Simulation summary

DFT (r2SCAN) run on TiNb3Cu2 (space group P4mm) finished: atomic volume = 15.8 Å³ per atom
r²SCAN+U, scaled to measurement run on LiInMo2O8 (space group C2/c) finished: Mn⁴⁺ ²E line position calculated with r²SCAN+U = 1.79 eV
r²SCAN+rVV10 run on Cd(IO₃)₂ (space group I4̄) finished: atomic volume = 15.3 Å³ per atom; vs experiment: Cd(IO3)2 (P212121): volume = 15.86 Å³/atom (diffraction)
r²SCAN+rVV10 run on CdBeO₂ (space group Pna2₁) finished: effective mass of electrons = 0.34 mₑ
DFT (PBE) run on YCo3 (space group R-3m) finished: mass density = 7.58 g cm⁻³, energy above the convex hull of competing phases = -4 meV per atom, cohesion energy = 4.98 eV per atom, DOS(E_F) = 1.33 per eV per atom
DFT (r2SCAN) run on CrVO4-type TiPO4 (space group Cmcm) finished: net spin moment = 0.00 μ_B/atom
hybrid DFT (HSE06) run on Rb₃Pb₂F₁₁ (space group I4/mmm) finished: calculated electronic band gap = 5.09 eV
VASP (PBE+U) run on Ca in GaN finished: trap energy E_T − E_V = 0.6873 eV, energy barrier for hole capture = 0.0365 eV, log10 of the hole-capture rate coefficient = -5.40 cm³/s, luminescence photon energy = 2.15 eV
VASP (PBE) run on +0.5%-strained Si(111) with a mixed 2:1 H/I termination (remark: counted from the hydrogen-terminated face) finished: surface stress change Δτ = -0.0884 N/m
DFT (r2SCAN) run on CaMg₂Al₂₀ (space group Cmcm) finished: formation enthalpy = -0.01 eV per atom
hybrid DFT (HSE06) run on Sc2O3 (space group R-3c) finished: calculated lowest direct bandgap = 6.18 eV; vs experiment: Sc2O3 (cubic, Ia-3): band gap = 6.0 eV
DFT (r2SCAN) run on Li2PtGe2Si (space group Cmcm) finished: formation enthalpy = -0.42 eV per atom
DFT (PBE) run on LaRe₃B₂ (space group P6/mmm), (101̄0) slab finished: E_surf = 1.94 J/m^2
r²SCAN+rVV10 run on Ca₂Y₃Au₄ (space group I4/mmm) finished: net spin moment = 0.00 μ_B/atom
DFT (r2SCAN) run on ordered LiBr₀.₂₅Cl₀.₇₅ (space group Pm3̄m) finished: hole self-trapping energy = 0.94 eV, STH level depth = 2.74 eV
DFT (PBE) run on ThMn₂Si₂ (space group I4/mmm) finished: atomic volume = 16.5 Å³ per atom; vs experiment: volume = 16.97 Å³/atom (diffraction)